Calculated properties

| Formula | Space group | System | Theory | Remark | V/N [Å^3/atom] | observed |
|---|---|---|---|---|---|---|
| Hg2GeTe4 | I-4 | -3% biaxial strain in the (100) plane | GAM | - | 36.4 | - |
| Fe₂TlS₂ | I4/mmm, no. 139 | - | PBEsol | - | 16.7 | - |
| TiPtSe₃Te | Cm, no. 8 | pressure: 1.5 GPa | r2SCAN+rVV10 | - | 22.6 | - |
| RhNi₅Cu₄ | P4/mmm, no. 123 | - | SOGGA | - | 11.0 | - |
| Hg₂Pb₃SnS₆ | P3m1, no. 156 | - | r2SCAN | - | 24.3 | - |
| C₂Cl₄N₃P | Cmcm, no. 63 | biaxial ε∥ = +1%, (001) plane | PET-MAD-S 1.6+D3(BJ) (machine-learned potential) | - | 19.7 | - |
| La2Cr2C3 | C2/m | - | SevenNet-l3i5 (machine-learned potential) | - | 15.3 | - |
| NbGe | Immm, no. 71 | -0.75% axial strain in the [100] direction | PET-MAD-S 1.6 (machine-learned potential) | - | 17.4 | - |
| W₃Pt | Pm-3n, no. 223 | - | SevenNet-0 (machine-learned potential) | - | 16.0 | - |
| wurtzite CdSe | P63mc | +2.4% uniaxial strain along [1-100] | MACE-MPA-0+D3(BJ) (machine-learned potential) | - | 29.1 | unstrained CdSe (P63mc): volume = 28.05 Å³/atom (diffraction) |
| BeCd3S4 | I-42m | - | PBEsol | - | 21.5 | - |
| MnCo₃Al₂Ga₂ | P4/mmm, no. 123 | P4/mmm ordering, 25% unlike pairs | MACE-MPA-0 (machine-learned potential) | - | 12.2 | - |
| Ge₃AsO₄F₃ | R3, no. 146 | - | optPBE-vdW | - | 17.3 | - |
| Ce2O2S | P-3m1 | +1% biaxial strain in the (0001) plane | PBEsol | - | 17.9 | - |
| Au2In2Sb | P-3m1 | +2% biaxial strain in the (0001) plane | r2SCAN | - | 24.4 | - |
| Hf₂S₂SeTe | Cm, no. 8 | pressure: 2 GPa | r2SCAN+D3(BJ) | - | 24.0 | - |
| MgPb₃SnTe₅ | R3m, no. 160 | R3m ordering, 29% unlike pairs | MACE-MPA-0 (machine-learned potential) | - | 33.1 | - |
| K₂LaRuO₆ | Fm-3m, no. 225 | - | WC | - | 15.2 | - |
| FeRu₅Si₄ | P4/mmm, no. 123 | - | HSE06 | not the ground state | 12.4 | - |
| In₆GaAs₇ | R3, no. 146 | - | r2SCAN+rVV10 | - | 27.2 | - |
| MgZnSn₂P₄O₁₆ | C2/m, no. 12 | biaxial ε∥ = +1.5%, (001) plane | MACE-MPA-0 (machine-learned potential) | - | 12.5 | - |
| CoPt2Cu | P4/mmm | - | PBEsol | - | 13.1 | - |
| ordered Ta₂.₅Nb₁.₅N₃ | C2/m, no. 12 | - | r2SCAN+SOC | - | 11.8 | - |
| Hf10In6N | P-31m | - | PBEsol | - | 20.0 | - |
| Pb5SSe4 | C2/m | -1% biaxial strain in the (001) plane | GFN1-xTB (tight binding) | - | 25.1 | - |
| Be₂Zn₃Se₃Te₂ | Cm, no. 8 | - | PET-OMAD-S+D3(BJ) (machine-learned potential) | - | 21.3 | - |
| TiPt₂S₂Se₄ | P-3m1, no. 164 | - | rev-vdW-DF2 | - | 20.6 | - |
| cadmium oxide | P6₃mc, no. 186 | pressure: 16 GPa | PET-MAD-S 1.6 (machine-learned potential) | - | 13.4 | CdO (Fm-3m) at ambient pressure: volume = 12.94 Å³/atom (diffraction) |
| Zn2CdHg2Se2Te3 | P1 | Cm order with 54% unlike pairs | PET-OMAD-S (machine-learned potential) | - | 29.4 | - |
| Ba5Sr3Ca2Zn2 | I4mm | I4mm order with 53% unlike pairs | PBEsol | - | 44.3 | - |
| Y₃AlTe₆ | R-3, no. 148 | pressure: 4 GPa | r2SCAN | - | 29.9 | - |
| GaAlNAs | Pmm2, no. 25 | - | PBEsol | - | 16.0 | - |